crystal & symmetry & case & observed & method & remark & formation energy [eV/atom] \\
\hline
RhNiCs2S4 & P2/m, no. 10 & (3,3) superlattice & - & PBEsol & - & -0.66 \\
CaAg2 & P6/mmm & - & CaAg2 (KHg2 type, Imma): formation enthalpy -72.31 kJ/mol (solution calorimetry) & MS2 & doubtful: it includes the strain energy of another functional's geometry & -0.20 \\
InNb & R-3m, no. 166 & - & - & r²SCAN & - & 0.20 \\
MgSrPH & P-6m2, no. 187 & - & - & PET-OMat-S (machine-learned potential) & doubtful: the cell's symmetry or starting geometry may have kept it from a lower structure & -0.78 \\
Ir2VTa & P4/mmm, no. 123 & (4,4) superlattice & - & vdW-DF-C09 & doubtful: it includes the strain energy of another functional's geometry & -0.54 \\
Co2AlSi2 & P-3m1 & - & - & r²SCAN & - & -0.47 \\
Al2Pd4NbTi & P-6m2, no. 187 & (1,1) superlattice & - & LDA & doubtful: it includes the strain energy of another functional's geometry & -0.61 \\
RhAlK2SeS3 & Cm, no. 8 & (1,1) superlattice & - & HSE06 & - & -1.11 \\
La4Se3S3 & P-1, no. 2 & (2,2) superlattice & - & PBEsol & - & -2.06 \\
Hf2MgC & R-3m, no. 166 & - & - & r²SCAN & - & -0.58 \\
Ag2CaSrAsP & P-3m1, no. 164 & (2,2) superlattice & - & PET-OMAD-S (machine-learned potential) & - & -0.78 \\
Ga4P2AsSb & I-4, no. 82 & - & - & rSCAN & - & -0.41 \\
Ti3S & Cmcm, no. 63 & - & - & PET-OMAD-S (machine-learned potential) & - & -0.95 \\
VCoGe2 & P4/nmm & - & - & HSE06 & - & -0.03 \\
Ca2Co3Pb & R-3m & - & - & r²SCAN & doubtful: it includes the strain energy of another functional's geometry & 0.10 \\
In2Rh & P4/mmm, no. 123 & - & - & HSE06 & doubtful: it includes the strain energy of another functional's geometry & -0.51 \\